Computed values

With r²SCAN, we obtain for the (11-2) surface of BaPt2SnSb (P21/m) a surface energy of 0.75 J/m^2.
With r2SCAN+rVV10, we obtain for Co(H2PO2)Cl·H2O (Pbca) a compression modulus of 27 GPa.
Calculations on orthorhombic Cs$_2$CdBr$_4$ (Pnma) with r²SCAN yield a volume per atom of 41.8 Å^3/atom. In experiments on it, the volume is 40.60 Å³/atom (diffraction).
With r²SCAN, we obtain for monoclinic Mg$_4$O(AsO$_4$)$_2$ (P2$_1$/c) a net magnetization of 0.00 Bohr magnetons per atom.
With r²SCAN, we obtain for orthorhombic Ca$_5$Sn$_2$ (Cccm) a volume per atom of 32.5 Å^3/atom.
With r²SCAN, we obtain for orthorhombic BaLaAuS$_3$ (Cmcm) a volume per atom of 26.1 Å^3/atom.
With r²SCAN, we obtain for orthorhombic Ba$_5$Al$_2$Si$_2$ (Immm) (non-spin-polarized) a mass per unit volume of 3.85 g/cm³, a cohesive energy (E$_{coh}$) of 3.29 eV/atom and an electronic DOS g(E$_F$) of 0.759 per eV per atom.
Calculations on tetragonal Gd$_2$MgIr$_2$ (P4/mbm) with r²SCAN yield a volume per atom of 21.5 Å^3/atom.
With r2SCAN+rVV10, we obtain for Sr2GeTe2Se2 (P21/m) a net magnetization of 0.00 Bohr magnetons per atom.
With r²SCAN, we obtain for a (001)-oriented orthorhombic SrIn$_2$S$_4$ surface (Imma) an E$_{vac}$ − E$_{VBM}$ of 6.44 eV.
With HSE, we obtain for NaAgO (I4/mmm) a theoretical E$_g$^dir of 2.63 eV and a theoretical band gap with SOC of 2.40 eV.
Calculations on a (3$\bar{1}$$\bar{2}$1)-oriented rhombohedral Ca$_3$Al$_2$O$_6$ surface (R$\bar{3}$) with r²SCAN yield a surface energy of 1.22 J/m^2.